Computed values

WMoGe2Si2 (C2/m, no. 12), (110)-oriented surface, 9.1 Å film
functional: DFT (PBE)
D(E) averaged from about 0.2 eV below to about 0.2 eV above E_F: 0.509 states/eV per atom

TiSi2C3 (P3m1, no. 156), Hf incorporated on the Ti sublattice (site 1 of 2), 1 in 8
functional: HSE06 hybrid DFT
calculated widest gap in the density of states around E_F: 1.995 eV
calculated occupied-unoccupied gap: 1.995 eV

ordered Sn0.5Ge0.5O2 (I41/a, no. 88), (001)-oriented surface, 10.7 Å film
functional: CHGNet 0.3.0 (machine-learned potential)
remark: doubtful: the cell isn't fully relaxed
E_surf: 0.2 J/m²

calcium molybdenum oxide (CaMoO4) (I41/a, no. 88), (001)-oriented surface, 8.3 Å film
functional: r2SCAN meta-GGA
calculated band gap: 3.8 eV
experiment: bulk CaMoO4 (tetragonal scheelite, I41/a): band gap = 4.5 eV (single crystal, optical absorption)

CdHgZnS3 (Imm2, no. 44), (010)-oriented surface, 5.9 Å film
functional: PBE0@PBE
conduction band minimum below the vacuum level: 3.5 eV

Si2GeC (P-4m2, no. 115)
functional: PET-MAD-S 1.6 (machine-learned potential)
remark: doubtful: the cell and its end members may not have kept one structure
mixing enthalpy with respect to F-43m SiGe and F-43m SiC: 436.5 meV/atom

As2Te3 (C2/m), sheet, 4 layers
functional: PBE+D3(BJ)
average electron effective mass: 0.89 m_e

SnGeSb2Te5 (Cm, no. 8), (010)-oriented surface, 9.3 Å film
functional: vdW-DF-cx
electron work function: 4.7 eV

Mo2SSeTe2 (P3m1), neutral S-on-Se antisite, 24-atom cell
functional: DFT-LDA
calculated widest gap in the density of states around E_F: 0.446 eV
calculated occupied-unoccupied gap: 0.446 eV

EuCo2As2 (I4/mmm, no. 139), (101)-oriented surface, 7.4 Å film
functional: DFT (PBEsol)
electron work function: 4.5 eV

TiTaAl6 (Cmmm, no. 65)
functional: DFT-LDA
D(E) averaged from about 0.4 eV below to about 0.4 eV above E_F: 0.318 states/eV per atom

Sb4SSe3I4 (Pm, no. 6), Cl incorporated on the Se sublattice (site 2 of 3), 1 in 6
functional: r2SCAN+D3(BJ)
calculated widest gap in the density of states around E_F: 1.472 eV
calculated occupied-unoccupied gap: 0.000 eV

SnGeSi2O8 (Immm, no. 71)
functional: MACE-MPA-0 (machine-learned potential)
bulk elastic modulus: 233 GPa

TiWNi4 (C2/m, no. 12), (100)-oriented surface, 7.7 Å film
functional: revPBE
D(E) averaged from about 0.2 eV below to about 0.2 eV above E_F: 1.081 states/eV per atom

t-platinum dibismuthide, neutral Bi vacancy (site 3 of 3), 27-atom cell, Pt-rich
functional: r2SCAN meta-GGA
E_form: 0.9 eV

ordered Sn0.25Si0.25Ge0.5 (R3m, no. 160), neutral Ge antisite on the Si site, 28-atom cell, from the pure elements
functional: DFT-LDA
remark: doubtful: it includes the strain energy of another functional's geometry
E_form: -0.2 eV

Ba2ZrNbO6 (P4/mmm, no. 123), N incorporated on the O sublattice (next to 2 Nb), 1 in 24
functional: DFT (PBE)
remark: doubtful
substitution energy: 2.6 eV

InGa3Al2As4N2 (Cm)
functional: DFT (PBE)
average volume per atom: 20 Å3/atom

BiAsO4 (I41/a), (001) surface, 8.9 Å film
functional: HSE06@PBE
valence band maximum below the vacuum level: 8.3 eV

Fe3Co2Pt (P2/m, no. 10), Ni incorporated on the Co sublattice (14-fold site), 8.33% Ni
functional: DFT (PBE)
remark: doubtful: the cells may differ in a second way, such as a distortion that only some of them made, so their differences needn't come from the stated change
D(E) averaged from about 0.4 eV below to about 0.4 eV above E_F: 0.793 states/eV per atom
spin polarization near the Fermi level: -55.13 %
net magnetic moment of the simulation cell (spin only): 72.17 Bohr magnetons
maximum site-projected spin moment: 2.900 Bohr magnetons

IrCoAl2 (P4/mmm, no. 123)
functional: DFT (PBE)
calculated band gap: 0.0 eV

L12 Au3Ni (Pm-3m), (111) surface, 9.2 Å film
functional: PET-OMAD-S (machine-learned potential)
E_surf: 1.2 J/m²

zirconium(III) nitride (ZrN) (P63/mmc, no. 194)
functional: r2SCAN meta-GGA
cell length a: 3.187 Å
lattice parameter c: 5.490 Å

chalcopyrite CuGaSe2 (I-42d), (110) surface, 4.0 Å film
functional: DFT (PBE)
average nearest-neighbor distance ⟨d_NN⟩: 2.373 Å
separation of the film's two opposite outermost atomic planes: 2.845 Å
shortest interatomic contact: 2.350 Å

PbSi2C3 (Imm2), P substituting for Si, 1 in 10
functional: PBEsol+D3(BJ)
calculated widest gap in the density of states around E_F: 0.399 eV
calculated occupied-unoccupied gap: 0.000 eV

SnPtS4 (P-3m1, no. 164), As incorporated on the S sublattice (next to 3 Pt), 1 in 16
functional: PBE0
net magnetic moment of the simulation cell (spin only): 1 Bohr magnetons
maximum site-projected spin moment: 0.195 Bohr magnetons

Pd2SeO (Fmmm, no. 69)
functional: DFT (PBEsol)
average distance between Se and its 4 nearest neighbours: 2.334 Å

FeB-type zirconium monosilicide, (010)-oriented surface, 7.5 Å film
functional: PW91
electron work function: 3.6 eV

gallium monophosphide (GaP), (110)-oriented surface, 9.7 Å film
functional: WC
calculated direct band gap: 1.616 eV
experiment: bulk GaP (F-43m): smallest direct gap = 2.88 eV (0 K, optical absorption)

MgHgSeTe (P3m1, no. 156), (11-20)-oriented surface, 8.9 Å film
functional: DFT (PBEsol)
E_surf: 0.2 J/m²

BaBiO2Br (I4mm), (100) surface, 4.1 Å film
functional: MACE-MPA-0+D3(BJ) (machine-learned potential)
E_surf: 0.6 J/m²

CaPd2As2 (I4/mmm)
functional: DFT (PBEsol)
average volume per atom: 19 Å3/atom